Calculated properties

With r2SCAN+rVV10, we obtain for TlGaSe2 (I4/mcm) an atomic volume of 26 Å3/atom. As measured, it has a volume of 26.01 Å³/atom (diffraction).
With r2SCAN, we obtain for trigonal Li2ZnTeS (P3m1, no. 156) an atomic volume of 20 Å3/atom.
With r2SCAN, we obtain for rhombohedral Li5NCl2 (R-3m, no. 166) an atomic volume of 14 Å3/atom.
With r2SCAN+rVV10, we obtain for antifluorite dirubidium telluride an atomic volume of 51 Å3/atom.
Calculations on TiRe2Al (Fm-3m) with r2SCAN yield an atomic volume of 15 Å3/atom.
Calculations on monoclinic K2AgIn3Se6 (C2/c, no. 15) with r2SCAN+rVV10 yield an atomic volume of 30 Å3/atom. In experiments on it, the volume is 29.69 Å³/atom (293 K, diffraction).
With r2SCAN, we obtain for rhombohedral Li4BaP2 (R-3m, no. 166) an atomic volume of 19 Å3/atom.
Calculations on hexagonal CaAg2 (P6_3/mmc, no. 194) with r2SCAN yield an atomic volume of 22 Å3/atom. As measured, CaAg2 (Imma) has a volume of 23.05 Å³/atom (diffraction).
With r2SCAN, we obtain for orthorhombic KBC7 (Amm2, no. 38) an atomic volume of 13 Å3/atom.
With r2SCAN+rVV10, we obtain for tetragonal cuprous tetrachloroaluminate (P-42c, no. 112) an atomic volume of 23 Å3/atom. When CuAlCl4 (Pna21) is measured, the volume is 25.06 Å³/atom (293 K, diffraction).
With r2SCAN, we obtain for orthorhombic ordered Hf0.5Ti0.5O2 (Pnc2, no. 30) an atomic volume of 11 Å3/atom.
Calculations on hexagonal Y2CBi (P6_3/mmc, no. 194) with r2SCAN yield an atomic volume of 23 Å3/atom.